At the DFT-PBE level, the (10-10) surface of 6H-ZnS (P63mc) (4.4 Å film) shows an IP of 4.97 eV. Experimentally, ZnS (phase not stated) has an ionisation energy of 7.5 eV (photothreshold). At the rev-vdW-DF2 level, an atomically thin sheet of SnGeSe$_{2}$ (Pmc2$_{1}$, #26) (1 layer thick) (remark: doubtful) shows an IP of 4.89 eV. At the DFT-PBE level, a thin (11$\bar{2}$0)-oriented layer of AlGaN$_{2}$ (ca. 8 Å thick, outermost gallium exchanged for scandium) shows an IP of 4.33 eV. At the HSE06@PBE level, an atomically thin sheet of lead(II) bromide (P6$_{3}$mc, #186) (1 layer thick) shows an IP of 7.62 eV. According to SCAN, a 2D slab of orthorhombic Sn2AsBr (Pmn21, orthorhombic) (1L) has an IP of 5.29 eV. At the DFT (LDA) level, a 2D slab of rhombohedral Sb2SSeTe (R3m, rhombohedral) (3L) (remark: doubtful) shows an IP of 5.02 eV. According to DFT (LDA), the (11$\bar{2}$0) face of WZ indium arsenide (4.3 Å thin film) has an IP of 5.48 eV. In the lab, InAs (F-43m) shows an ionisation energy of 5.42 eV. According to DFT-PBE, the (100) face of rutile titanium dioxide (P4$_{2}$/mnm, #136) (9.3 Å thin film) has an IP of 7.68 eV. As measured, TiO2 (P42/mnm) has an ionisation energy of 8 eV ((110) face). At the PBE+D3 level, the (11$\bar{2}$0) face of ZnHgTe$_{2}$ (P3m1, #156) (8.9 Å thin film) shows an IP of 5.19 eV. According to PBE+D3(BJ), an atomically thin sheet of TiPbCl$_{6}$ (R3, #146) (2L) (remark: doubtful) has an IP of 7.66 eV. According to PBE+D3, the (0001) face of gallium phosphide (R$\bar{3}$m, #166) (6.4 Å thin film) has an IP of 4.53 eV. Experimentally, GaP (F-43m) has an ionisation energy of 6.01 eV. According to rev-vdW-DF2, the (001) face of InSc$_{4}$N$_{5}$ (I4/m, #87) (6.8 Å thin film) has an IP of 4.18 eV.